Simulation summary

| Formula | Space group | System | measured | Functional | Remark | Highest Γ-point phonon frequency [cm⁻¹] |
|---|---|---|---|---|---|---|
| Li2PbI4 | C2/m | - | - | DFT (PBEsol) | without LO-TO splitting | 307 |
| Na2AsPS4 | P1 | ε_[001] = +1%, uniaxial | - | DFT (r2SCAN) | without LO-TO splitting | 510 |
| Hf3TaC4 | Pmmm | - | - | DFT (PBEsol) | without LO-TO splitting | 680 |
| MoN2F4 | P-1 | ε_[100] = +0.8%, uniaxial | - | rVV10 | without LO-TO splitting | 2320 |
| Ga3BN3P | P3m1 | - | - | PBEsol+D3(BJ)-ATM | without LO-TO splitting | 921 |
| Ba4AsI5 | C2/m | - | - | DFT (PBEsol) | without LO-TO splitting | 127 |
| barium selenide (BaSe) | P6_3/mmc | - | BaSe (Fm-3m): highest zone-centre phonon = 100 cm⁻¹ (infrared reflection TO mode) | DFT (PBEsol) | without LO-TO splitting | 151 |
| Cu3Ga3SiSe8 | P-4 | - | - | PET-OMAD-S (machine-learned potential) | without LO-TO splitting | 409 |